Calculated properties

Compound  Space group  System  Method  Remark  Result  expt.
IrSiV  P-62m  -  WC  doubtful: it includes the strain energy of another functional's geometry  formation enthalpy -0.61 eV atom⁻¹  -
Co4Ga  I4/m  -  DFT (PBEsol)  -  mean atomic volume 10.8 Å³ per atom  -
CoRu5Sn6  C2/m  (001)-plane biaxial strain: -1.2%  DFT (PBEsol)  -  computed band-gap energy 0.00 eV  -
B2Co2La  I4/mmm  -  r2SCAN meta-GGA  -  lattice constant a 3.583 Å; c-axis length 10.26 Å; volumetric mass density 7.022 g/cm^3; average distance from each atom to its closest neighbor 2.194 Å; distance from boron to the closest atom in its first coordination shell 1.976 Å; distance from B to its farthest first-shell neighbor 1.976 Å  a = 3.611, c = 10.205 Å (300 K, synchrotron powder XRD)